Zn3P2S8 in P-4n2 | PBE0 | a: 7.891 angstrom | c-axis length: 9.117 angstrom; vs measured: a = 7.823, c = 9.053 Å (diffraction)